Calculated properties

Q: What does DFT (r2SCAN) give for Zn2As2O7 (C2/m) (-1% uniaxial strain along [010])?
A: The longest O bond length in the first coordination shell is 1.718 Å and the average Poisson strain is 0.357 %.

In the lab, InAs (F-43m) shows a highest zone-centre phonon of 217.3 cm⁻¹ (zinc blende, 300 K, Raman).
Q: What does AM05 give for zinc-blende InAs (F-43m) (remark: without LO-TO splitting)?
A: The top zone-centre optical mode is 212 cm-1.

Q: What does DFT (LDA) give for VBC (P-6m2) (+2.4% biaxial strain in the (11-20) plane)?
A: The lattice parameter a is 2.789 Å, the c-axis length is 3.415 Å, the density ρ is 5.441 g/cm³, the avg. NN distance r_NN is 1.819 Å, the shortest B–neighbor distance in the first coordination shell is 1.589 Å and the longest B bond length in the first coordination shell is 1.603 Å.

Q: What does DFT-PBEsol give for Sr2CdTeO6 (C2/m)?
A: The density ρ is 6.165 g/cm³, the avg. NN distance r_NN is 2.081 Å, the lattice parameter a is 9.948 Å, the unit-cell parameter b is 5.747 Å, the c-axis length is 5.859 Å and the angle β between the conventional lattice vectors a and c is 124.7 degrees.

Task: estimate the DFT (r2SCAN) result for InB2As3 (P3m1).
Answer: density ρ 5.399 g/cm³, avg. NN distance r_NN 2.160 Å, lattice parameter a 3.289 Å, c-axis length 11.86 Å and mean distance between the indium site and the 4 closest atoms 3.165 Å

Q: What does DFT-PBEsol give for LaBi2O4Cl (P4/mmm)?
A: The elastic stiffness coefficient c13 is 30.72 GPa, the elastic stiffness coefficient c33 is 85.53 GPa, the elastic stiffness coefficient c44 is 12.14 GPa, the isotropic Poisson ratio (VRH) is 0.317, the longitudinal acoustic velocity (polycrystalline average) is 3.740 km/s and the polycrystalline shear wave velocity is 1.938 km/s.

When unstrained LaSn3 (Pm-3m) is measured, the band gap is 0 eV (a metal, no gap).
Q: What does DFT-PBE give for LaSn3 (Pm-3m) (on the lattice of LaPb3)?
A: The calculated band gap is 0.0 eV.

Q: What does DFT (r2SCAN) give for ordered ZnS0.5Se0.5 (P3m1) (+1% biaxial strain in the (0001) plane)?
A: The lowest zone-center optical phonon frequency (negative if imaginary) is 64.16 cm-1.

Task: estimate the hybrid DFT (HSE06) result for HfSnS4 (Imma).
Answer: calculated E_g^dir 1.115 eV

Task: estimate the SevenNet-l3i5 (machine-learned potential) result for LiHTa2O6 (R3) (remark: without LO-TO splitting).
Answer: top zone-centre optical mode 1198 cm-1

Q: What does DFT (r2SCAN) give for TaTi3Se8 (P-3m1) (+3.6% biaxial strain in the (0001) plane)?
A: The density of states within about 0.4 eV of the Fermi energy is 0.342 states/eV per atom.

Q: What does DFT (r2SCAN) give for MoSi2-type Au2Al (I4/mmm)?
A: The density of states within about 0.2 eV of the Fermi energy is 0.222 states/eV per atom and the average Fermi velocity is 12.37 10⁵ m/s.